Computed values

AgNbO₃ (silver metaniobate) (space group No. 161)
functional: r²SCAN
atomic volume: 12.3 Å³ per atom
experiment: AgNbO3 (Pbcm): volume 12.15 Å³/atom (292 K, diffraction)

cesium silver tantalum sulfide Cs₂AgTaS₄ (space group No. 70)
functional: HSEsol
atomic volume: 31.5 Å³ per atom
experiment: volume 32.40 Å³/atom (diffraction)

Si₂BrF₇ (space group No. 8)
functional: rev-vdW-DF2
atomic volume: 19.4 Å³ per atom

rubidium mercury fluoride Rb₂Hg₃F₉ (space group No. 65)
functional: r²SCAN
atomic volume: 18.9 Å³ per atom

lutetium yttrium aluminum oxide Lu₃YAl₄O₁₂ (space group No. 6)
functional: r²SCAN
atomic volume: 10.0 Å³ per atom

cesium indium selenide CsInSe₂ (space group No. 5)
functional: GGA-PBE
atomic volume: 37.1 Å³ per atom

MnFeCoSi6 (space group Pmm2)
functional: r²SCAN
atomic volume: 12.4 Å³ per atom

Li7Lu3Cu2As6 (space group P-3m1)
functional: r²SCAN
atomic volume: 16.3 Å³ per atom

Ta₄Os₄Rh intermetallic (space group No. 139)
functional: GGA-PBE
atomic volume: 16.0 Å³ per atom

Pb2CrO5 (space group C2/m)
functional: GGA-PBE
atomic volume: 17.2 Å³ per atom
experiment: volume 16.09 Å³/atom (diffraction)

Si3H3OBr7·2H2O (space group P1)
functional: r²SCAN+D4
atomic volume: 21.5 Å³ per atom

CoSBr (space group No. 216)
functional: r²SCAN+rVV10
atomic volume: 19.4 Å³ per atom

LuGa₃ intermetallic (space group No. 194)
functional: r²SCAN
atomic volume: 18.2 Å³ per atom
experiment: LuGa3 (Pm-3m): volume 18.11 Å³/atom (diffraction)

Mg(OH)₂·H₂O (space group No. 4)
functional: r²SCAN+rVV10
atomic volume: 7.3 Å³ per atom

CuAu-I InAlAs₂
functional: r²SCAN
atomic volume: 25.5 Å³ per atom

cesium mercury sulfide Cs₂HgS (space group No. 225)
functional: GGA-PBE
atomic volume: 39.4 Å³ per atom